Computed values

* Al1 Pt1 Ta6 [Pm3̄, #200]: MACE-MPA-0 (machine-learned potential) bulk modulus K 200 GPa
* ordered Si₀.₅Ge₀.₁₂₅Sn₀.₃₇₅ [P2, #3], +1.5% shear strain between [001] and [010]: DFT (LDA) energy relative to the unstrained structure 0.913 meV per atom, shearing stress (τ) 0.791 GPa
* ordered Bi₂Se₁.₅Te₁.₅ [Pm, #6]: PBE+D3(BJ) shortest Te–neighbor distance in the first coordination shell 2.954 Å, d_max from Te to its first coordination shell 3.322 Å
* L11 PtCu: PET-MAD-S 1.6 (machine-learned potential) cell volume per atom 13.6 Å^3/atom
* cubic Li₃Bi: PET-OMat-S (machine-learned potential) (remark: without LO-TO splitting) highest optical phonon frequency at Γ 309 cm⁻¹
* Al1 Ni1 Ti1 [Amm2, #38], +1% uniaxial strain along [010]: DFT (LDA) cell volume per atom 13.3 Å^3/atom
* ordered Sr₀.₅Ca₀.₅SnO₃ [Fm3̄m, #225]: AM05 (remark: doubtful: it includes the strain energy of another functional's geometry) formation enthalpy -2.12 eV atom⁻¹
* phenacite-type Ge₃N₄: PET-MAD-S 1.6 (machine-learned potential) cell volume per atom 12.3 Å^3/atom
* GaS [P63mc]: PBE+D3(BJ) hole effective mass mh* harmonically averaged over directions 0.404 m0
* Al1 Mo1 W1 [I4mm, #107]: PET-OMat-S (machine-learned potential) bulk modulus K 190 GPa
* B2 YCu: DFT-PBE cell volume per atom 21.1 Å^3/atom
* Bi1 Fe2 Na3 O6 [C2/m, #12]: PBE+U maximum site-projected spin moment 4.250 μB
* cubic ReO₃, +2% uniaxial strain along [001], other dimensions held: MACE-MPA-0 (machine-learned potential) softest optical mode frequency at q = 0 (negative if unstable) 147.8 cm⁻¹
* ordered Ga₀.₅Al₀.₅P₀.₂₅As₀.₇₅ [P4̄m2, #115]: DFT (r2SCAN) static relative permittivity 11.4
* InSbSeTe2, sheet: hybrid DFT (HSE06) (remark: doubtful) E_vac − E_CBM 4.15 eV
* Ge3 Si1 Sn2 [Imm2, #44], -0.5% biaxial strain in the (001) plane: rSCAN near-Fermi-level density of states (DOS, window half-width ≈ 0.2 eV) 0.026 states/eV per atom
* ordered Ge₀.₅Sn₀.₅S₀.₇₅Se₀.₂₅ [Pm, #6]: DFT-PBEsol average Ge-site bond length (6 nearest neighbors) 2.740 Å
* Mo1 N6 Nb2 Ta2 Ti1 [P6̄, #174]: SevenNet-0 (machine-learned potential) bulk modulus K 256 GPa
* ordered AlP₀.₅As₀.₅ [P4̄m2, #115], on the lattice of Ga2PAs: DFT-PBE C33 113.0 GPa, C44 55.43 GPa, Poisson's ratio from the Hill-averaged bulk and shear moduli 0.254, longitudinal sound speed in the polycrystalline material 6.635 km/s, polycrystalline shear wave velocity 3.810 km/s, Debye temperature from elastic constants 448.1 K
* Co1 Fe2 Mn1 [Pmmm, #47]: DFT-PBE (remark: doubtful) cell volume per atom 11.1 Å^3/atom
* Al1 Se3 Y1 [R32, #155]: DFT-PBE (remark: doubtful: it includes the strain energy of another functional's geometry) formation enthalpy -1.23 eV atom⁻¹
* ordered In₀.₆Al₀.₄Sb [C2, #5]: PBE+D3(BJ) hole effective mass mh* harmonically averaged over directions 0.065 m0
* H1 Na1 O1 [Pbcm, #57]: DFT-PBEsol cell volume per atom 9.5 Å^3/atom [experimental value: H1 Na1 O1 (P21/m): volume = 10.98 Å³/atom (diffraction)]
* C2 Si1 Ti1 [P3m1, #156]: SevenNet-0 (machine-learned potential) C44 51.89 GPa, Poisson's ratio from the Hill-averaged bulk and shear moduli 0.343, longitudinal sound speed in the polycrystalline material 8.853 km/s, polycrystalline shear wave velocity 4.330 km/s, Debye temperature from elastic constants 637.8 K